Calculated properties

Q: What does DFT-r2SCAN give for Sc2InN3 [Immm] (under an applied pressure of 15 GPa)?
A: The calculated band gap is 1.51 eV.

Task: estimate the DFT-HSE06 result for LiFeHf2O6 [R3].
Answer: density 7.524 g/cm³, mean distance to the nearest neighbour 2.021 Å and lattice constant a 5.314 Å

Task: estimate the DFT-PBEsol result for ordered Sr0.5Ca0.5O [I41/amd] (remark: without LO-TO splitting).
Answer: highest zone-center phonon frequency 348 cm-1

Q: What does DFT-HSE06 give for SrCa2Mg6N6 [P-31m]?
A: The calculated band gap is 3.10 eV.

Q: What does DFT-HSE06 give for CaWO4 [I41/a] (+1.12% shear strain between [110] and [001])?
A: The calculated band gap is 5.83 eV.

Task: estimate the DFT-r2SCAN result for LiLu2NbO6 [R3] (remark: without LO-TO splitting).
Answer: highest zone-center phonon frequency 725 cm-1

Task: estimate the DFT-PBEsol result for Ag3VS3Se [R3m].
Answer: bulk modulus 29 GPa

Q: What does PBEsol+SOC give for L12 CrPd3 [Pm-3m] ([001] axis strained uniaxially by -1.5%)?
A: The density of states within about 0.4 eV of the Fermi level is 1.191 states/eV per atom, the largest spin moment on one atom is 3.059 μB and the largest orbital moment on one atom, in size is 0.017 μB.

Q: What does DFT-PBEsol give for BaTl2S2Se2 [Cccm]?
A: The hole mass (harmonic mean over directions) is 0.607 m_e, the shear modulus (Hill average) is 14.66 GPa, the Young's modulus (Hill average) is 37.73 GPa, the Poisson's ratio (Hill average) is 0.287 and the longitudinal speed of sound in a polycrystal is 2.826 km/s.

Experimentally, BaO2 (I4/mmm) has a volume of 16.33 Å³/atom (diffraction).
Task: estimate the DFT-r2SCAN result for CaC2-type barium peroxide.
Answer: volume 16.6 Å³/atom

Q: What does DFT (LDA) give for BeZnS2 [P-4m2] (remark: doubtful: it includes the strain energy of another functional's geometry)?
A: The energy relative to the I-42d structure is 18.98 meV/atom.

Q: What does PBEsol+SOC give for Fe2Pd4CuPt [Cmmm]?
A: The calculated band gap is 0.00 eV.